Within PBE, cubic perovskite CsCdF3 is found to have a computed min. direct gap of 4.145 eV. Hf3SiO8 in #71 (ε_[010] = -1.6%, uniaxial) was studied in HSE06@PBE, where its computed min. direct gap equals 4.602 eV. A free-standing 2D crystal of Bi2Te3 (bismuth telluride) was studied in PBEsol+D3, where its computed min. direct gap equals 1.291 eV. Cs3ZnBr5 (cesium zinc bromide) in #140 (-4.5% (001) biaxial strain, out-of-plane dimension fixed) was studied in HSE06@PBE, where its computed min. direct gap equals 5.048 eV. Within PBEsol, TiSi2O6 in #21 is found to have a computed min. direct gap of 4.262 eV. Cs2CuYBr6 (cesium copper yttrium bromide) in #225 was studied in PBE, where its computed min. direct gap equals 2.628 eV. alpha-Si3N4 (sheared by +4.5% between the [11-20] and [0001] axes) was studied in PBE0, where its computed min. direct gap equals 6.844 eV. In the lab, unstrained Si3N4 (P31c) shows an optical gap of 5.6 eV (powder, diffuse reflectance edge). Within HSE06, inverse perovskite Ca3PbO is found to have a computed min. direct gap of 0.488 eV. Within PBEsol, HfSi5N8 in #82 is found to have a computed min. direct gap of 3.423 eV. Within RPBE+D3, stannite Cu2HgGeS4 in I-42m (+2.25% uniaxial strain along [110]) (remark: doubtful: the gap is so narrow that the bands may be crossed or inverted) is found to have a computed min. direct gap of 0.046 eV. Measurements on unstrained Cu2HgGeS4 (high-temperature orthorhombic, Pmn21) find a band gap of 1.6 eV. K2NiF4-type Ca2SiO4 was studied in HSE06@PBE, where its computed min. direct gap equals 7.183 eV. ordered Ba0.5Ca0.5F2 in #166 (-0.75% biaxial strain parallel to (11-20)) was studied in HSE06@PBE, where its computed min. direct gap equals 8.872 eV. Within PBE+SOC, a free-standing 2D crystal of ZrPtSe4 (zirconium platinum selenide) (remark: doubtful: the gap is so narrow that the bands may be crossed or inverted) is found to have a computed min. direct gap of 0.443 eV. ordered Na0.5Li0.5S in #156 (-0.75% biaxial strain parallel to (0001)) was studied in GW (G0W0@PBE), where its computed min. direct gap equals 2.678 eV. Within HSE06, Sc2InGaO6 in R3 is found to have a computed min. direct gap of 4.865 eV. Al2O3 in R3m (+2.4% uniaxial strain along [0001]) was studied in PW91, where its computed min. direct gap equals 3.999 eV. Experiment gives unstrained Al2O3 (R-3c) a band gap of 8.8 eV. Within PBE0@PBE, Tl2InBiF6 in Fm-3m is found to have a computed min. direct gap of 2.576 eV. Ge2SnSiO8 in #47 was studied in PBE, where its computed min. direct gap equals 1.599 eV. Within HSE06@PBE, MgCdZn2O4 (magnesium cadmium zinc oxide) in #6 is found to have a computed min. direct gap of 2.305 eV. Within HSEsol, ZnSn3O4 (zinc tin oxide) in #25 is found to have a computed min. direct gap of 2.340 eV. Ba2TiSnO6 (barium titanium tin oxide) in #123 (ε_[110] = +3%, uniaxial) was studied in HSE06, where its computed min. direct gap equals 3.248 eV. Within WC, α-PbO2-type MgH2 (initial structure: Pbcn) is found to have a computed min. direct gap of 3.602 eV. RbPF6 in R-3 was studied in WC, where its computed min. direct gap equals 7.653 eV. SbBN2 in #164 was studied in optB88-vdW, where its computed min. direct gap equals 2.331 eV. TiO2 (titanium oxide) in #136 (in the unit cell of SnO2) was studied in GW (G0W0@PBE), where its computed min. direct gap equals 2.699 eV. As measured, unstrained TiO2 (rutile, P42/mnm) has a smallest direct gap of 3.2 eV. Within HSE06, LiCa3MgB3N6 in #166 is found to have a computed min. direct gap of 3.811 eV. Within HSE06@PBE, the Ca-Mg-Bi compound CaMg2Bi2 in #164 is found to have a computed min. direct gap of 1.164 eV. HfGe2Si3N8 in #5 (-3% biaxial strain parallel to (001)) was studied in HSE06@PBE, where its computed min. direct gap equals 3.154 eV. Within LDA, wurtzite Si0.5Ge0.5 in #186 is found to have a computed min. direct gap of 0.252 eV. ordered Ge0.375Si0.625 in #8 (ε_[100] = +1%, uniaxial) was studied in LDA, where its computed min. direct gap equals 0.721 eV. Within PBEsol, In2AlSb3 (indium aluminum antimonide) in #119 is found to have a computed min. direct gap of 0.185 eV. LaAlO3 (lanthanum aluminum oxide) in #156 was studied in GW (G0W0@PBE), where its computed min. direct gap equals 3.578 eV. Measurements on LaAlO3 (perovskite, R-3c) find a band gap of 5.6 eV.